* monoclinic Na4P2S6 (sodium hexathiohypodiphosphate) (#12): G0W0 from r2SCAN electron energy at the onset of rapid impact ionization from G0W0 7.61 eV, calculated G0W0 band gap used for the impact ionization rates 4.92 eV, onset energy of fast impact ionization for holes (G0W0) 9.0 eV, hot-electron lifetime 15 eV above the conduction band edge (G0W0) 0.81 fs
* monoclinic Ti3NbC (#12), (010) face: r²SCAN work function Φ 4.0 eV
* orthorhombic BaGa2Se4 (#66): HSE06, with r2SCAN's spin-orbit correction calculated photodiode Eg 2.67 eV
* rhombohedral NaHoSe2 (#166): r²SCAN average volume per atom 25 A^3/atom
* orthorhombic ordered Mg0.5Hg0.5Se (#31): r²SCAN E_f -0.9 eV/atom
* tetragonal Hf3SiO8 (#121): r²SCAN maximum phonon frequency ω_max at the Gamma point (no NAC) 856 1/cm, wavenumber of the most intense Raman band in the 120–400 cm⁻¹ region 364 1/cm, differential Raman cross-section per unit volume of the most intense peak between 120 and 400 cm⁻¹ 58.1 10⁻⁹ per cm and steradian, peak area of the strongest Raman mode in the 120–400 cm⁻¹ region normalized to the area of the entire spectrum 22 %, total Raman efficiency S_tot in the 120–400 cm⁻¹ window without LO lines 84.1 10⁻⁹ per cm and steradian
* SmTh3Pt12 (P4/mmm): r²SCAN average volume per atom 18 A^3/atom
* Li2Sr2Ge3 (Cmcm): r²SCAN width of the hyperbolic energy window 0.00 eV, CIE 1976 a,b chroma 9, perceptual lightness L* 64, a* (redness/greenness) -1, color coordinate b* -9, minimum plasma frequency over polarization directions 2.01 eV
* ilmenite-type magnesium metastannate (#148): G0W0 from r2SCAN calculated smallest direct gap from G₀W₀, neglecting the electron–hole interaction 5.59 eV
* cubic ScCu2Al (#225): r2SCAN, for the best-conducting or the mean polarisation (remark: above a zero of ε1 at 0.94 eV that is too damped to count) energy of the lowest-lying plasmon mode for the most conducting or the mean polarization 14.61 eV
* CaNdB12 (Fm-3m), (111) surface: r²SCAN surface energy γ 1.8 J/m2
* orthorhombic Ba3Au2Sn3 (#63), (010) face: PBEsol surface energy γ 0.4 J/m2
* orthorhombic ordered Bi2Se1.5S1.5 (#26): phonons at Γ and the response to a field (r2SCAN+rVV10) static dielectric constant used in AMSET 72.7, effective polar-optical-phonon (POP) energy 21 meV
* orthorhombic TaV2C (#63): linear response in r2SCAN λe-ph 0.32
* CdAlSbTe (R3m): HSE06 (remark: without LO-TO splitting) ω_max(Γ) 305 1/cm
* tetragonal Nb3Ga2 (#127): r²SCAN calculated density 8.30 g/cm³, formation energy ΔEcp relative to the most competing phases -34 meV per atom, energy of cohesion 5.44 eV/atom, DOS at EF 0.37 per eV per atom
* tetragonal Na2BaGeO4 (#121): r²SCAN calculated density 4.49 g/cm³, formation energy ΔEcp relative to the most competing phases 12 meV per atom, energy of cohesion 4.66 eV/atom
* rhombohedral Ni2FeSbO6 (#146), (10-17) face: r2SCAN+U (remark: may be polar) surface energy γ 1.5 J/m2
* Cs2NaScI6 (Fm-3m): HSE06 calculated lowest direct bandgap 3.37 eV [observed: optical gap 3.1 eV (powder, diffuse reflectance)]
* Mn5Ge3 (P63/mcm): r2SCAN+rVV10 volume increase of the magnetic state relative to the nonmagnetic state 16.64 %, unit-cell deformation ΣM between spin-polarised and non-spin-polarised structures 3.28 %
* Ta3Al (Pm-3n), (211) surface: r²SCAN surface energy γ 2.3 J/m2
* NaGaH4 (Cmcm): r²SCAN calculated density 2.06 g/cm³, formation energy ΔEcp relative to the most competing phases -17 meV per atom, energy of cohesion 2.37 eV/atom
* trigonal Bi4MgTe7 (#164): HSE06 calculated lowest direct bandgap 0.98 eV
* orthorhombic SrZrO3 (strontium zirconium trioxide) (#63), (110) face: r²SCAN surface energy γ 1.3 J/m2
* monoclinic PSe2 (#4): strained cells' stresses (r2SCAN+rVV10) input longitudinal modulus for the AMSET calculation 28 GPa
* orthorhombic Sc3Zn2Al (#65), (131) face: r2SCAN+rVV10 work function Φ 4.0 eV
* orthorhombic YZr4N6 (#63): r²SCAN average volume per atom 13 A^3/atom
* tetragonal AgZn2GaSe4 (#121): a thermal average over PBEsol's bands (fitted to HSE06's) conduction-band conductivity mass m*σ based on HSE06 band energies 0.134 mₑ
* LaCuOTe (P4/nmm), (101) surface: r²SCAN surface energy γ 0.7 J/m2
* monoclinic InAlTe3 (#9): a thermal average over PBEsol's bands (fitted to HSE06's, with spin-orbit coupling) conduction-band conductivity mass m*σ based on HSE06 band energies 0.320 mₑ, valence-band conductivity effective mass based on HSE06 bands 0.591 mₑ
* Cu2CdSiTe3S (Cm): DD-r2SCANH with spin-orbit coupling energy by which the lowest direct gap exceeds the band gap with the DD-r2SCANH functional 0.03 eV
* triclinic Ba2Ru7O18 (#2): r²SCAN highest magnetic moment on any atom 1.20 μ_B, magnetic polarization J 0.00 T